CuSn3O4 [P4mm, #99] | rev-vdW-DF2 | electronic density of states near the Fermi level (within about 0.4 eV) 0.216 states/eV per atom
Pb8SnSiGe2 [I4/mmm] | r2SCAN | electronic density of states near the Fermi level (within about 0.4 eV) 0.385 states/eV per atom | enthalpy of mixing ΔH_mix from the P4/mmm end members Pb4SiGe and Pb4SnGe 0.256 meV/atom
PtPdSi [F-43m, #216] | PW91 | electronic density of states near the Fermi level (within about 0.4 eV) 0.390 states/eV per atom
CuZr2Sb3 [P-4m2, #115] | PBEsol | electronic density of states near the Fermi level (within about 0.4 eV) 0.569 states/eV per atom
CaNi2P2 [I4/mmm, #139], neutral V_Ca, 25-atom supercell | PBEsol | electronic density of states near the Fermi level (within about 0.4 eV) 0.545 states/eV per atom
ordered PtS0.5Se1.5 [P3m1, #156], Sb_Se (site 1 of 3), 1/12 substitution | optB88-vdW (remark: doubtful: the average over energy may be far from the value at the Fermi level itself, and can even change the other way) | electronic density of states near the Fermi level (within about 0.4 eV) 0.262 states/eV per atom
AlNi [P4/mmm, #123] | r2SCAN | electronic density of states near the Fermi level (within about 0.4 eV) 0.419 states/eV per atom | polarization-averaged intraband plasma energy 7.348 eV | Drude plasma frequency for light polarized in the basal plane 7.415 eV | c-axis Drude plasma frequency 7.210 eV | direction-averaged resistivity scaling figure of merit (ρ0λ) 7.232 10⁻¹⁶ Ω m² | product of resistivity and electron mean free path in the ab plane 7.202 10⁻¹⁶ Ω m²
PbGe3 [P63mc, #186], Sb_Pb, 1/8 substitution | PBE | electronic density of states near the Fermi level (within about 0.4 eV) 0.196 states/eV per atom
TaNb2N3 [P21/m, #11], F_N (next to 3 Nb and 3 Ta), dopant: F, 16.7% | PBE | electronic density of states near the Fermi level (within about 0.4 eV) 0.427 states/eV per atom
D023 zirconium trialuminide [I4/mmm, #139], neutral Al_Zr, 40-atom supercell | PBEsol | electronic density of states near the Fermi level (within about 0.4 eV) 0.320 states/eV per atom
Sr2CuNi3As4 [C222, #21] | PBE | electronic density of states near the Fermi level (within about 0.4 eV) 0.564 states/eV per atom | enthalpy of mixing ΔH_mix from the I4/mmm end members SrNi2As2 and SrCu2As2 5.178 meV/atom
Sc4Co7Ge6 [Im-3m, #229] | r2SCAN | electronic density of states near the Fermi level (within about 0.4 eV) 0.546 states/eV per atom
MoN (molybdenum mononitride) [P63/mmc, #194], Nb_Mo (site 1 of 2), 1/16 substitution | r²SCAN+SOC | electronic density of states near the Fermi level (within about 0.4 eV) 0.345 states/eV per atom
ThFe4Al8 [C2/m, #12] | r²SCAN+rVV10 | electronic density of states near the Fermi level (within about 0.4 eV) 0.512 states/eV per atom | spin polarization around the Fermi energy -36.01 % | largest single-site spin moment (m_max) 2.015 μ_B [measured: ThFe4Al8 (I4/mmm): ordered moment 1 μB (powder, for Fe, 1.5 K, neutron diffraction)]
famatinite (Cu3SbS4), As_Sb, 1/4 substitution | BLYP | electronic density of states near the Fermi level (within about 0.4 eV) 0.284 states/eV per atom
ordered Zr0.75Ti0.25N [P4/mmm, #123], neutral V_Zr (site 2 of 2), 32-atom supercell at +0.75% (001) epitaxial strain | PBE | electronic density of states near the Fermi level (within about 0.4 eV) 0.310 states/eV per atom
stumpflite (PtSb) | PBE | electronic density of states near the Fermi level (within about 0.4 eV) 0.489 states/eV per atom
Nb2W2S5TeSe2 [Pm] | MS2 (remark: doubtful: the average over energy may be far from the value at the Fermi level itself, and can even change the other way) | electronic density of states near the Fermi level (within about 0.4 eV) 0.322 states/eV per atom
Si2GeC [P-4m2] | GFN1-xTB (tight binding) | electronic density of states near the Fermi level (within about 0.4 eV) 0.111 states/eV per atom
ordered TaWSe3.5Te0.5 [P1, #1], Cl_Se (site 6 of 7), 1/14 substitution | LAK (remark: doubtful) | electronic density of states near the Fermi level (within about 0.4 eV) 0.363 states/eV per atom
Pd3Ni3Ge2Si [Pm] | PBEsol | electronic density of states near the Fermi level (within about 0.4 eV) 0.274 states/eV per atom
NbW2SnS8 [P-6m2], neutral S vacancy (site 1 of 4), 36-atom cell | rev-vdW-DF2 | electronic density of states near the Fermi level (within about 0.4 eV) 0.309 states/eV per atom
hcp Li [P63/mmc] | SCAN | electronic density of states near the Fermi level (within about 0.4 eV) 0.425 states/eV per atom
MnCo3Pt2Ni2 [C2/m] | revPBE | electronic density of states near the Fermi level (within about 0.4 eV) 1.042 states/eV per atom | spin polarization around the Fermi energy -41.74 % | largest single-site spin moment (m_max) 3.144 μ_B
SrAg2 [Imma, #74] | optB88-vdW | electronic density of states near the Fermi level (within about 0.4 eV) 0.391 states/eV per atom
NbWTe4 [P-6m2, #187] | PBEsol | electronic density of states near the Fermi level (within about 0.4 eV) 0.473 states/eV per atom
Si3C [P-4m2], under +1.2% of biaxial strain in the (001) plane | GFN1-xTB (tight binding) | electronic density of states near the Fermi level (within about 0.4 eV) 0.179 states/eV per atom
Hg2Ba4CoCuO8 [I4/mmm, #139] | WC | electronic density of states near the Fermi level (within about 0.4 eV) 0.353 states/eV per atom | spin polarization around the Fermi energy -67.50 % | largest single-site spin moment (m_max) 1.549 μ_B
Rb [Im-3m], Sr substituting for Rb, 1 in 32 | rev-vdW-DF2 | electronic density of states near the Fermi level (within about 0.4 eV) 0.918 states/eV per atom
eta-AuSn4 [Ccce, #68], Ag_Au, dopant: Ag, 25% | PBEsol | electronic density of states near the Fermi level (within about 0.4 eV) 0.407 states/eV per atom
Zr2Ga [I4/mcm, #140] | TPSS | electronic density of states near the Fermi level (within about 0.4 eV) 1.007 states/eV per atom
Hf2TiWSi8 [C222] | LDA | electronic density of states near the Fermi level (within about 0.4 eV) 0.307 states/eV per atom